Calculated properties

DFT (r2SCAN) predicts that Ta3Cu5 in P4/mmm (+1.6% biaxial strain in the (001) plane) has an electronic density of states near the Fermi level (within about 0.2 eV) of 0.882 states/eV per atom and a half-trace of the in-plane stress tensor (compression negative) of 2.268 GPa.

DFT (r2SCAN) predicts that Pt₂GeSi in P4/nmm has an electronic density of states near the Fermi level (within about 0.2 eV) of 0.184 states/eV per atom.

hybrid DFT (HSE06) gives Ru₆PtNi₂ in P-3m1 an electronic density of states near the Fermi level (within about 0.2 eV) of 0.855 states/eV per atom.

DFT (r2SCAN) gives Cr₂W₅ in C2/m ((010) plane strained biaxially by +1.2%) an electronic density of states near the Fermi level (within about 0.2 eV) of 0.473 states/eV per atom, an elastic strain energy of 7.511 meV atom⁻¹ and a half-trace of the in-plane stress tensor (compression negative) of 6.755 GPa.

LDA (VWN) predicts that Mn₃Al₂Si in Cmmm (cell parameters taken from Mn₃Al₂Ge) has an electronic density of states near the Fermi level (within about 0.2 eV) of 0.610 states/eV per atom, a spin polarisation of the electronic states near the Fermi level of -39.15 % and a maximum spin magnetic moment on a single atom of 2.076 Bohr magnetons.

DFT (r2SCAN) gives YP in Fm-3m an electronic density of states near the Fermi level (within about 0.2 eV) of 0.075 states/eV per atom.

hybrid DFT (HSE06) predicts that MgScIr₄ in F-43m has an electronic density of states near the Fermi level (within about 0.2 eV) of 0.680 states/eV per atom.

DFT (PBEsol) gives L10 CoNi (initial space group Cmmm) an electronic density of states near the Fermi level (within about 0.2 eV) of 1.118 states/eV per atom, a mean Fermi velocity ⟨v_F⟩ of 3.314 10⁵ m/s, a spin polarisation of the electronic states near the Fermi level of -73.02 %, a maximum spin magnetic moment on a single atom of 1.671 Bohr magnetons and an energy relative to the P4/mmm phase of -0.09 meV atom⁻¹. Experimentally, CoNi (alloy, Fm-3m) has an ordered moment of 1.8 μB (for Co, neutron diffuse scattering).

PBEsol+SOC gives TiMnAs in P-62m an electronic density of states near the Fermi level (within about 0.2 eV) of 0.732 states/eV per atom.

DFT (r2SCAN) predicts that Rh3Sn4 in R-3m has an electronic density of states near the Fermi level (within about 0.2 eV) of 0.711 states/eV per atom.

DFT-LDA predicts that Cu₆Ga₂BiSb in P-6m2 (remark: doubtful) has an electronic density of states near the Fermi level (within about 0.2 eV) of 0.403 states/eV per atom.

rVV10 predicts that Cu₂Bi in P6₃/mmc has an electronic density of states near the Fermi level (within about 0.2 eV) of 0.391 states/eV per atom.

WC predicts that Cd₂Al in Immm has an electronic density of states near the Fermi level (within about 0.2 eV) of 0.343 states/eV per atom, a mean Fermi velocity ⟨v_F⟩ of 12.50 10⁵ m/s, a G_H of 16.63 GPa, a VRH-averaged elastic modulus E of 46.29 GPa, a polycrystalline Poisson's ratio ν (Hill average) of 0.391 and a polycrystalline longitudinal sound velocity of 3.610 km s⁻¹.

MS-B86bl gives MnRh in Pmma (remark: not the ground state; doubtful) an electronic density of states near the Fermi level (within about 0.2 eV) of 0.883 states/eV per atom and a mean Fermi velocity ⟨v_F⟩ of 3.642 10⁵ m/s.

DFT (PBEsol) gives Y₂CoWO₆ in R-3 (nonmagnetic calculation) an electronic density of states near the Fermi level (within about 0.2 eV) of 0.777 states/eV per atom and an E − E(FM start) of 578.7 meV per Co atom.

TASK predicts that NbCdI4 in C2/m (on the lattice of VCdI4) (remark: doubtful: a missing or small moment may come from starting with too little spin, or none) has an electronic density of states near the Fermi level (within about 0.2 eV) of 1.023 states/eV per atom.

DFT-LDA predicts that YPt₂Sn in P6₃/mmc has an electronic density of states near the Fermi level (within about 0.2 eV) of 0.444 states/eV per atom.

hybrid DFT (HSE06) predicts that Ni2CuAl4 in R3m has an electronic density of states near the Fermi level (within about 0.2 eV) of 0.319 states/eV per atom.

OFR2 predicts that Co₃Ni₄ in R3 (+4.5% shear deformation between [1-100] and [0001]) has an electronic density of states near the Fermi level (within about 0.2 eV) of 1.076 states/eV per atom, a spin polarisation of the electronic states near the Fermi level of -72.07 % and a maximum spin magnetic moment on a single atom of 1.710 Bohr magnetons.

HISS gives Zr₂Co₄MgZn in Amm2 an electronic density of states near the Fermi level (within about 0.2 eV) of 0.085 states/eV per atom.

DFT (r2SCAN) gives CuAu₅In₂ in Pmm2 (+2% biaxial strain in (010), no Poisson relaxation) (remark: doubtful: the k-mesh, or the interpolation on it, may be too coarse) an electronic density of states near the Fermi level (within about 0.2 eV) of 0.310 states/eV per atom.

DFT (r2SCAN) predicts that WTa₂Si₂C₅ in R3m (cell parameters taken from WTi₂Si₂C₅) has an electronic density of states near the Fermi level (within about 0.2 eV) of 0.359 states/eV per atom.

r2SCAN+SOC gives Pd₇Al₃ in C2/m (-2.4% biaxial strain in (010), no Poisson relaxation) an electronic density of states near the Fermi level (within about 0.2 eV) of 0.284 states/eV per atom.

WC+SOC predicts that CdMoIr₂ in P4/mmm has an electronic density of states near the Fermi level (within about 0.2 eV) of 0.582 states/eV per atom and a mean Fermi velocity ⟨v_F⟩ of 5.524 10⁵ m/s.